Calculated properties

1. GeO8Si2Zr in P2/m, +2% biaxial strain in the (100) plane: PBE0@PBE calculated smallest direct gap 4.242 eV
2. Cu2Pt in P-3m1: PBEsol DOS within ~0.2 eV of E_F 0.347 states/eV per atom
3. BrClLi6O2 in P4/mmm, -2% biaxial strain in the (001) plane: LDA CBM effective mass 0.40 m_0
4. S2Se2SnV, two-dimensional crystal, +1.5% uniaxial strain in its plane, at right angles to a shortest lattice vector, other dimensions held: PBE magnetic moment 0.14 μB/atom
5. wurtzite GaN, +1.5% uniaxial strain along [11-20], other dimensions held: HSE06@PBE calculated smallest direct gap 3.068 eV; vs experimental value: unstrained GaN (2H, P63mc): band gap 3.4 eV
6. MoNb3Se6Te2 in Pm: rev-vdW-DF2 volumetric mass density 6.658 g/cm3, mean nearest-neighbour (NN) spacing 2.610 angstrom, unit-cell parameter a 6.017 angstrom, b lattice parameter 3.467 angstrom, lattice parameter c 13.19 angstrom, conventional unit cell angle β 90.36 deg
7. Hf3N4O6Zr3 in Cm, +1% uniaxial strain along [010]: r2SCAN (remark: doubtful) CBM effective mass 0.99 m_0
8. K2Sn2Se5 in C2/c, at 3 GPa: HSE06@PBE calculated band gap 1.61 eV
9. AgLuSSe in I41md: r2SCAN CBM effective mass 0.24 m_0
10. rutile NbO2 in P42/mnm: r²SCAN+rVV10 DOS within ~0.2 eV of E_F 0.457 states/eV per atom
11. Bi2Mg3 in P-3m1, on the lattice of Mg3Sb2: r2SCAN mean nearest-neighbour (NN) spacing 2.899 angstrom, average distance from the Bi site to its 7 nearest neighbors 2.966 angstrom
12. Pt6SnZn in P4/mmm, +1.2% uniaxial strain along [001]: PET-OMat-S (machine-learned potential) strain-induced change in total energy 0.636 meV atom⁻¹, tension-positive uniaxial stress 1.107 GPa
13. AgBr5Li4 in I4/mmm: PET-MAD-S 1.6 (machine-learned potential) average volume per atom 21.6 Å³/atom
14. Cd2MgO6Zn3 in C222, +0.5% biaxial strain in the (010) plane: PBEsol+D3 hole conductivity effective mass (directional harmonic mean) 0.374 m_0
15. AlC2GaHf4 in P-6m2: SevenNet-0 (machine-learned potential) shear modulus (VRH average) 53.32 GPa, Hill-averaged Young's modulus 140.5 GPa, single-crystal elastic constant C11 200.1 GPa, single-crystal elastic constant C12 80.98 GPa, single-crystal elastic constant C13 100.1 GPa, single-crystal elastic constant C33 192.4 GPa
16. AlN5Sc4 in I4/mmm, at 2.5 GPa: r2SCAN calculated smallest direct gap 0.443 eV
17. K2Sr8Si3S5 in Fmm2: SevenNet-l3i5 (machine-learned potential) softest optical mode frequency at q = 0 (negative if unstable) 26.64 cm-1
18. hexagonal diamond Si in P63/mmc, +2.4% biaxial strain in the (0001) plane: HSE06 calculated band gap 0.94 eV; vs experimental value: unstrained Si (4-layer polytype, P63/mmc): band gap 1.2 eV (optical transmission)
19. NbScSe8Sr4 in C2/m: PBEsol (remark: doubtful: it includes the strain energy of another functional's geometry) formation enthalpy -1.51 eV atom⁻¹
20. Hf2S7SeSn2 in Cm, +2% biaxial strain in the (001) plane, other dimensions held: SevenNet-0 (machine-learned potential) strain-induced change in total energy 4.910 meV atom⁻¹, mean in-plane stress σ_∥ (positive = tensile) 1.561 GPa
21. MgO2Zn in P-4m2, -0.75% biaxial strain in the (001) plane: rigid-ion Morse (force field) strain-induced change in total energy 0.301 meV atom⁻¹, mean in-plane stress σ_∥ (positive = tensile) -0.553 GPa
22. AgOsS3 in R3c, -2% biaxial strain in the (0001) plane: SevenNet-l3i5 (machine-learned potential) mean in-plane stress σ_∥ (positive = tensile) -1.953 GPa
23. NaSrNbBiO6 in F-43m: r2SCAN calculated band gap 0.00 eV
24. spinel Ge3N4: r²SCAN+D3(BJ) (remark: doubtful: it includes the strain energy of another functional's geometry) formation enthalpy -0.13 eV atom⁻¹; vs experimental value: Ge3N4 (phase not stated): formation enthalpy -0.0933 eV/atom
25. Ca3FeGe2O8 in C2/c: r2SCAN magnetic moment 0.29 μB/atom
26. Al2CoNi in P4/mmm: SCAN magnetic moment 0.20 μB/atom
27. Bi2MoO6 in Cmce: MACE-MPA-0 (machine-learned potential) average volume per atom 14.1 Å³/atom; vs experimental value: Bi2MoO6 (Pca21): volume 13.59 Å³/atom (diffraction)
28. GeSi6 in R3m, +2% biaxial strain in the (0001) plane: PBEsol calculated band gap 0.30 eV
29. CdMgO6Zn4 in Cm, -1.6% uniaxial strain along [010]: PBE+D3(BJ) hole conductivity effective mass (directional harmonic mean) 0.465 m_0
30. In2O in Pn-3m: PBEsol DOS within ~0.2 eV of E_F 0.523 states/eV per atom
31. InS in F-43m: PET-OMat-S (machine-learned potential) (remark: doubtful: it includes the strain energy of another functional's geometry) formation enthalpy -0.27 eV atom⁻¹; vs experimental value: InS (Pnnm): formation enthalpy -138.1 kJ/mol (298.15 K)
32. forsterite (Mg2O4Si) in Pnma, -4.5% uniaxial strain along [100], other dimensions held: PBEsol CBM effective mass 0.42 m_0